Computed values

At the r2SCAN+rVV10 level, cubic K2SnBr6 [Fm-3m, cubic] shows a mass per unit volume of 3.89 g/cm3 and an atomisation energy per atom of 2.92 eV per atom. As measured, K2SnBr6 (phase not stated) has a density of 3.78 g/cm³.

According to the study of doping limits (r2SCAN, against HSE06's band edges), Mg2Au3PaO6 [C2/m, monoclinic] has a VBM-referenced Fermi energy at the hole-doping limit of -1.00 eV and an n-type doping limit (E_CBM − E_F) of 1.91 eV.

At the PBEsol level, HoRhIrSi2 [P4/nmm] shows a mean atomic volume of 15.9 Å³ per atom.

At the RPBE level, the TmZrSb (001) surface [I4/mmm, tetragonal] shows a hydrogen adsorption energy calculated with the RPBE functional of -0.21 eV, a nitrogen adsorption energy calculated with the RPBE functional of 0.23 eV and a hydrogen adsorption energy minus nitrogen adsorption energy calculated with the RPBE functional of -0.45 eV.

At the r2SCAN+rVV10 level, Lu3InSe6 [Fdd2, orthorhombic] shows a mean atomic volume of 26.5 Å³ per atom.

According to r2SCAN, the (0001) surface of PrCuSi [P63/mmc] has a surface energy per unit area of 1.68 J m⁻².

At the HSE (33% exact exchange) with Kumagai-Oba correction level, GaAs with 45% AlAs, doped with 10^18.6 cm⁻³ Zn, grown at 520 °C with anion share 0.5 and 10^−3 bar of hydrogen, annealed at 350 °C shows a thermal ionisation energy of the acceptor of 0.0602 eV.

At the r2SCAN (Freysoldt) level, polar HfO2 with an O_3c vacancy next to Sc (Δμ(O) = −3 eV) (remark: Fermi level 2 eV below the conduction edge) shows a ΔE_f of 2.49 eV.

At the r2SCAN level, the La2ThGe2 (100) surface [P4/mbm, tetragonal] (same facet, different termination) shows a surface energy per unit area of 1.10 J m⁻².

According to r2SCAN+rVV10, the (100) surface of LiNpO4 [Cmmm] has a semi-local DFT ionization potential (IP) of 7.27 eV and a CBM depth below vacuum (semi-local functional) of 6.10 eV.

At the r2SCAN level, inverse Heusler Fe2CoGe shows a magnetization M of 1.46 μB per atom. In experiments on it, the saturation moment per atom is 1.35 μB (polycrystal, 5 K, SQUID magnetometry at 5 T).

According to r2SCAN, ZrAu3 [Pmmn, orthorhombic] has a mass per unit volume of 15.51 g/cm3, an energy relative to competing phases of -19 meV/atom, an atomisation energy per atom of 4.54 eV per atom and a N(E_F) of 0.49 per eV per atom.

At the DD-RSH-CAM level, Be2TeSe [P-4m2] shows a calculated electronic band gap from the dielectric-dependent range-separated hybrid DD-RSH-CAM of 2.79 eV.

According to r2SCAN, GaN: GaN with 1 C, 1 O and 1 H added, and 2 Ga and 1 N removed, structure 360b00 has an E_rel (start = 0) of -15.81 eV.

At the r2SCAN level, Li2WO4 [R-3] shows a formation energy of -2.42 eV per atom. In the lab, Li2WO4 (R-3) shows a formation enthalpy of -1604 kJ/mol, or -2.375 eV/atom (trigonal).

According to r2SCAN, PmMg2 [Fd-3m, cubic] has a mass per unit volume of 4.00 g/cm3, an energy relative to competing phases of 8 meV/atom and a N(E_F) of 0.95 per eV per atom.